Simulation summary

With Tersoff (force field), we obtain for GeSi3 (space group #42) (under uniaxial strain of +1% in the [100] direction) a mean atomic volume of 22 Å³ per atom. Calculations on AlPb intermetallic (space group #123) with PET-OMAD-S (machine-learned potential) (remark: doubtful: the cell and its end members may not have kept one structure) yield an enthalpy of mixing ΔH_mix with respect to pure Fm-3m lead and Fm-3m aluminum of 261.4 meV atom⁻¹. Calculations on hexagonal close-packed Re (under an applied pressure of 10 GPa) with DFT-PBEsol yield a mean atomic volume of 14 Å³ per atom. Measurements on Re (P63/mmc) at ambient pressure find a volume of 14.71 Å³/atom (diffraction). With DFT-PBE, we obtain for VMoSi (space group F-43m) a mean density of states in a window of roughly ±0.2 eV centred on EF of 0.682 states/eV per atom, a mean magnitude of the group velocity on the Fermi surface of 3.731 10⁵ m/s, an electron spin polarization in an energy window around EF of -1.00 % and a maximum local spin moment of 1.512 μ_B. Calculations on Mo2AsSb (space group #187) with DFT-PBEsol yield a ΘD (elastic) of 410.9 K. Calculations on CSi3 (space group P-4m2) with DFT-PBE yield a computed band gap of 0.0 eV. With rev-vdW-DF2, we obtain for SrPd5 (space group P6/mmm) a mean density of states in a window of roughly ±0.2 eV centred on EF of 0.971 states/eV per atom. Calculations on alpha-GeTe (space group R3m) (-1.2% biaxial strain in the (0001) plane) with B3PW91 yield a computed lowest direct bandgap of 1.497 eV. With HSE06@PBE, we obtain for Mg3Sb2 (space group P-3m1) a computed band gap of 0.6 eV. In the lab, Mg3Sb2 (P-3m1) shows a band gap of 0.82 eV (α, 298 K). With DFT (LDA), we obtain for the hafnium molybdenum nitride HfMoN (space group #156) (lattice parameters set to HfMoC values) a mean density of states in a window of roughly ±0.2 eV centred on EF of 0.332 states/eV per atom and a mean magnitude of the group velocity on the Fermi surface of 5.801 10⁵ m/s. Calculations on the thallium chloride TlCl (space group #225) (lattice parameters set to CsCl values) with DFT-r2SCAN yield a Poisson's ratio (Hill) of 0.232. Experimentally, unstrained TlCl (Pm-3m) has a Poisson's ratio of 0.33. Calculations on YNi2P2 (space group I4/mmm) with DFT-PBEsol yield a formation enthalpy of -1.1 eV atom⁻¹. Calculations on the indium gallium aluminum arsenide In2GaAlAs4 (space group #111) (lattice parameters set to In2GaAlSb4 values) with B3LYP yield a computed band gap of 0.0 eV. Calculations on the niobium aluminum nitride NbAlN2 (space group #156) with TPSS yield a mean density of states in a window of roughly ±0.2 eV centred on EF of 0.444 states/eV per atom and a mean magnitude of the group velocity on the Fermi surface of 3.067 10⁵ m/s. Calculations on the scandium gallium nitride Sc2GaN3 (space group #139) with DFT-r2SCAN yield a mean atomic volume of 11 Å³ per atom. Calculations on CdZn2S3 (space group P3m1) with DFT-PBEsol yield a conduction-band effective mass of 0.15 mₑ.